Calculated properties

| Formula | Symmetry | System | Theory | Calculated band gap [eV] | lab value |
|---|---|---|---|---|---|
| FeThC | P4_2/mmc, tetragonal | - | DFT-r2SCAN | 0.00 | - |
| TaLa2NaO6 | P2_1/c, monoclinic | - | r²SCAN+rVV10 | 4.54 | - |
| ZnMg2P2 | P3m1, trigonal | - | evGW0 | 1.73 | - |
| Sn2P2S6 | R-3 | start: r²SCAN | GW (G0W0 from r²SCAN) | 2.38 | - |
| PdNiNa2F6 | P2_1/c, monoclinic | - | DFT-PBE | 0.72 | - |
| K2SrO4 | P6_3/mmc, hexagonal | - | DD-r²SCANH with spin-orbit coupling | 5.47 | - |
| (H2SO4)(N3S4)(HSO4) | P1 | - | r²SCAN+D4 | 2.64 | - |
| CuLi2Sb | P6_3/mmc, hexagonal | - | DFT-HSE06 | 0.00 | - |
| Cu3NaS2 | P2_1/m, monoclinic | - | DFT-HSE06 | 1.95 | - |
| Mn2PN3 | Cmc2_1, orthorhombic | - | DFT-HSE06 | 3.56 | - |
| Mn2NaF6 | P-1, triclinic | - | DFT-PBE | 0.34 | - |
| AlKSiS4 | P422, tetragonal | - | DFT-HSE06 | 4.56 | - |
| CrNi3B5 | Cmcm | no spin | DFT-r2SCAN | 0.00 | - |
| Hf2GeO6 | P321, trigonal | - | DFT-HSE06 | 5.38 | - |
| As2Se3 | C2/m, monoclinic | - | r²SCAN+D4 | 0.76 | As2Se3 (phase not stated): optical gap = 1.78 eV (single crystal, 298 K, photon energy where absorption coefficient is 100 cm-1) |
| LuLiO2 | R-3m, rhombohedral | - | DFT-HSE06 | 6.07 | - |
| YRbTe2 | P-3m1, trigonal | - | DFT-HSE06 | 2.06 | - |
| CrCs2Se2 | Ibam, orthorhombic | - | DFT-PBE | 0.34 | - |
| BeSrF4 | I4_1/amd, tetragonal | - | DFT-HSE06 | 9.86 | - |
| Ba3BN3 | P4/mmm | - | DFT-r2SCAN | 0.81 | - |
| TaSrO2N | P2_12_12_1, orthorhombic | - | DD-r²SCANH with spin-orbit coupling | 2.36 | TaSrO2N (alloy, I4/mcm): band gap = 2.16 eV (diffuse reflectance) |
| BiInGd | Cmcm, orthorhombic | - | DFT-r2SCAN | 0.00 | - |
| PaCI | R-3m, rhombohedral | - | DFT-HSE06 | 1.09 | - |
| CsCuCdTe2 | I-4m2 | - | DFT-HSE06 | 2.06 | - |